Computed values

According to r2SCAN, Ca3NAs in P63/mmc has a formation enthalpy of -1.19 eV/atom.
At the PBEsol+D3 level, InTe in P-6m2 (remark: doubtful: it includes the strain energy of another functional's geometry) shows a formation enthalpy of -0.28 eV/atom. As measured, InTe (I4/mcm) has a formation enthalpy of -71.2 kJ/mol, or -0.369 eV/atom (298.15 K, direct synthesis in a calorimetric bomb).
According to PBEsol, BiMgRb in P4/nmm has a formation enthalpy of -0.49 eV/atom.
At the r2SCAN+D4 level, Ga4TeSeS2 in R3m (remark: doubtful: it includes the strain energy of another functional's geometry) shows a formation enthalpy of -0.63 eV/atom.
At the RPA@r2SCAN level, Mo2TaZr in Fm-3m shows a formation enthalpy of -0.03 eV/atom.
At the PBEsol level, CsCdBiBr6 in P312 shows a formation enthalpy of -1.17 eV/atom.
According to PBEsol+D3(BJ), RbClF in I4/mmm has a formation enthalpy of -2.16 eV/atom.
According to HSE06, SnNa2TeO6 in R-3 has a formation enthalpy of -1.46 eV/atom.
According to r2SCAN+D3(BJ)+SOC, InBi3Se6 in R3m has a formation enthalpy of -0.42 eV/atom.
At the HSE06 level, CdZn6S7 in R3m shows a formation enthalpy of -0.94 eV/atom.
At the optB88-vdW level, TeO2 in C2 shows a formation enthalpy of -1.17 eV/atom. In the lab, TeO2 (P41212) shows a formation enthalpy of -77.69 kcal/mol (298 K).
At the HSE06 level, Al2Ga2NSb3 in R3m shows a formation enthalpy of 0.02 eV/atom.
According to rVV10, La4Ba3O9 in R-3 (remark: doubtful: it includes the strain energy of another functional's geometry) has a formation enthalpy of -3.26 eV/atom.
At the PBEsol level, NbTa2TiC2 in Pm shows a formation enthalpy of -0.64 eV/atom.
At the LDA level, anti-K2NiF4-type Bi2Ca4O shows a formation enthalpy of -1.71 eV/atom.
According to PET-OMat-S (machine-learned potential), AuLi3Cl4 in R3m has a formation enthalpy of -1.48 eV/atom.
According to SevenNet-0 (machine-learned potential), Y3CoAl3Si2 in P-62m has a formation enthalpy of -0.69 eV/atom.
At the PET-OMAD-S (machine-learned potential) level, Cu3As in Pm-3m shows a formation enthalpy of 0.61 eV/atom. When Cu3As (phase not stated) is measured, the formation enthalpy is -11.715 kJ/mol (298.15 K).
According to RPA@r2SCAN, L12 Pt3In in Pm-3m has a formation enthalpy of -0.45 eV/atom.
According to PET-OMat-S (machine-learned potential), Nb2W in I4/mmm has a formation enthalpy of -0.01 eV/atom.
At the TM level, WRu2Co in P4/mmm shows a formation enthalpy of 0.00 eV/atom.
At the r2SCAN level, TiWTaC3 in R3 shows a formation enthalpy of -0.21 eV/atom.
According to LDA, TlMgI3 in P2_1/m has a formation enthalpy of -1.16 eV/atom.
According to rVV10, MoZr3N4 in Pmm2 (remark: doubtful: it includes the strain energy of another functional's geometry) has a formation enthalpy of -1.36 eV/atom.